Simulation summary

Formula, Symmetry, System, experiment, Method, Volume [Å³/atom]
Ta3Pt4, I4/mmm, -, -, PET-OMAD-S (machine-learned potential), 16
Be2Ge2P3Bi, C2, -, -, PET-MAD-S 1.6 (machine-learned potential), 20
ordered WSe1.25S0.75, Cm, -, -, rev-vdW-DF2, 20
GeCu2O4, C2/c, under biaxial strain of -0.5% in the (110) plane, -, DFT-r2SCAN, 11
barium ruthenium trioxide, P63mc, under biaxial strain of -3% in the (10-10) plane, unstrained BaRuO3 (R-3m): volume 13.78 Å³/atom (diffraction), DFT-PBEsol, 14
Nb4Pt5Pd, P4/mmm, -, -, DFT-r2SCAN, 16
NbSn2PtSe8, P2/m, -, -, rev-vdW-DF2, 24
SnSeHBr, R3m, -, -, r2SCAN+D3(BJ), 20
manganous bromide, P4/nbm, -, -, DFT-PBEsol, 25
WRu2Zn, P4/mmm, -, -, DFT-HSE06, 14
Pb3Ag2Zn2P4, P-3m1, -, -, DFT-PBEsol, 21
In3Al2B3P8, P222, under biaxial strain of +1% in the (010) plane, -, PET-OMAD-S+D3(BJ) (machine-learned potential), 18